DFT results

SOGGA run on La2ScAlO6 (space group P-6m2, hexagonal) finished: E_f = -2.94 eV atom⁻¹
r2SCAN+D3(BJ) run on HgI2 (space group Cmc21) finished: mean atomic volume = 40.3 Å³ per atom [observed: volume 40.75 Å³/atom (diffraction)]
WC run on LaMnIn5 (space group P4/mmm, tetragonal), -1% biaxial strain in the (100) plane finished: N(E) within ~0.2 eV of EF = 0.598 states/eV per atom, spin polarization near the Fermi level = -27.10 %, maximum atom-resolved spin moment = 2.963 Bohr magnetons
r²SCAN run on Zr4C2TeSe (space group P-6m2, hexagonal) finished: a-axis length = 3.521 Å, lattice constant c = 12.93 Å, mass density = 7.120 g/cm^3, ⟨dNN⟩ = 2.486 Å
DFT-LDA run on Hf2MnNi3 (space group R-3m, rhombohedral), spins up-up-down-down finished: magnetization M = 0.00 μ_B/atom
MS0 run on TaTi3C2Al2 (space group Pmm2) finished: E_f = -0.14 eV atom⁻¹
M05 run on S (sulfur) (space group C2/c, monoclinic) finished: calculated band gap = 3.68 eV [observed: S (orthorhombic, Fddd): band gap 2.6 eV]
GGA-PBEsol run on MnFePtNi (space group Imm2, orthorhombic) finished: vt (polycrystal) = 2.826 km s⁻¹, Debye characteristic temperature from elastic data = 408.0 K
GGA-PBEsol run on scheelite-type YVO4 (space group I41/a), at 3 GPa finished: calculated direct gap Eg,dir = 2.722 eV [observed: YVO4 (I41/amd) at ambient pressure: band gap 3.8 eV]
PBEsol+DMFT run on CuFe4AlTe8 (space group P-42m, tetragonal) (remark: not the ground state) finished: calculated band gap = 0.00 eV
r²SCAN run on Ni3In4Sn (space group P4mm) finished: a-axis length = 3.120 Å, lattice constant c = 14.92 Å, mass density = 8.620 g/cm^3, ⟨dNN⟩ = 2.761 Å, shortest bond length from Sn to its first coordination sphere = 2.724 Å, maximum distance from Sn to its first-shell neighbors = 2.724 Å
PET-MAD-S 1.6 (machine-learned potential) run on Ga2Au2Sn (space group P3m1, trigonal) finished: E_f = 0.00 eV atom⁻¹
rSCAN run on rock-salt scandium monoselenide, -1.5% biaxial strain in the (111) plane finished: N(E) within ~0.2 eV of EF = 0.592 states/eV per atom, average Fermi velocity = 6.604 10⁵ m/s, E(ε) − E(0) = 3.563 meV/atom, average in-plane stress (σxx + σyy)/2 (tensile > 0) = -1.686 GPa
PET-OMat-S (machine-learned potential) run on Sr2NiO3F (space group P4/nmm) (remark: without LO-TO splitting) finished: highest-frequency Γ mode without LO–TO splitting = 543 cm-1
r²SCAN run on Ru3Ga (space group Pm-3m, cubic), on the lattice of Fe3Ga finished: compression modulus = 471 GPa
vdW-DF run on C5H5BO4 (space group P2_1/c, monoclinic), +1.2% biaxial strain in the (001) plane finished: directionally averaged hole effective mass (harmonic mean) = 2.722 m₀